Computed values

Compound & Space group & Case & Functional & Result & experimental value \\
\hline
WSiC$_{2}$ & I-42d & - & GGA-PBEsol & energy of formation 0.44 eV/atom & - \\
PbBr2 & - & sheet, two layers, turned 180°, Br over Pb & rev-vdW-DF2 & ionization energy 7.11 eV & - \\
marcasite-type ruthenium diantimonide & - & - & PET-OMat-S (machine-learned potential) & volume 21.8 Å³/atom & volume = 21.05 Å³/atom (diffraction) \\
Mo$_{2}$Ni$_{2}$Cu$_{2}$AlIr & Pmmm & 1/1 SL & GGA-PBE & volume 13.3 Å³/atom & - \\